- HfGa2-type TiAl2: r2SCAN meta-GGA volume 15.7 Å³/atom [experiment: TiAl2 (Cmmm): volume = 16.09 Å³/atom (diffraction)]
- Hg4SiSe6 (Cc): r²SCAN+rVV10 volume 26.3 Å³/atom [experiment: volume = 25.87 Å³/atom (diffraction)]
- CaY2Cu4 (Immm): r2SCAN meta-GGA volume 20.8 Å³/atom
- InZrS2 (R-3m): r2SCAN meta-GGA volume 24.8 Å³/atom
- Pt3PbB (P4mm): r2SCAN meta-GGA volume 16.3 Å³/atom
- La2SmAl6 (P6/mmm): r2SCAN meta-GGA volume 24.8 Å³/atom
- CaScGe2 (P21/m): r2SCAN meta-GGA volume 21.5 Å³/atom
- CdSeO4 (Pmn21): r2SCAN meta-GGA volume 13.5 Å³/atom